DFT results

Compound & Space group & System & measured & Theory & Magnetic moment [μ_B/atom] \\
\hline
AuCu$_{5}$ & - & (001) slab, roughly 13 Å in thickness, a {111} face of the cubic parent, outermost copper substituted with nickel & - & WC & 0.18 \\
CoFe & - & (010) slab, roughly 10 Å in thickness, a {110} face of the cubic parent, outermost iron substituted with manganese & - & PW91 & 2.24 \\
NiFe & C2/m, monoclinic & (1 0 0)-oriented surface, 4.1 Å slab & - & r²SCAN & 1.84 \\
Mn$_{2}$AlB$_{2}$ MAB phase & - & - & - & GGA-PBEsol & 0.12 \\
L12 Fe$_{3}$Pt & - & (1 1 1)-oriented surface, 4.2 Å slab & - & GGA-PBE & 2.32 \\
Ti$_{2}$FeCoO$_{6}$ & R3, rhombohedral & - & - & rSCAN & 0.70 \\
MnNiP & Pnma & - & - & GGA-PBE & 0.73 \\
CoPd & R$\bar{3}$m, rhombohedral & (11$\bar{2}$0)-oriented surface, 9.2 Å slab & - & GGA-PBE & 1.08 \\
MnCoPdNi & Pmm2, orthorhombic & (1 1 0)-oriented surface, 6.4 Å slab & - & revPBE & 1.65 \\
NiCu & C2/m, monoclinic & - & - & GGA-PBEsol & 0.10 \\
Fe$_{2}$Co$_{5}$ & C2/m, monoclinic & (1 0 0)-oriented surface, 4.1 Å slab & - & GGA-PBE & 2.03 \\
Fe3CoNi2 & C2/m & (010) surface, 3.6 Å film & - & GGA-PBE & 1.98 \\
Co$_{2}$P & P$\bar{6}$2m, hexagonal & - & - & LDA (VWN) & 0.32 \\
NaTiWO$_{4}$ & P3m1, trigonal & 2D slab, 1 monolayer & - & PBE+D3(BJ) & 0.09 \\
MnCoB$_{2}$ & Pmc2$_{1}$, orthorhombic & - & Co0.5Mn0.5B (alloy, Pnma): saturation moment per atom = 0.4245 μB (VSM) & r²SCAN & 0.55 \\
CoAl & R$\bar{3}$m, rhombohedral & - & - & LDA & 0.23 \\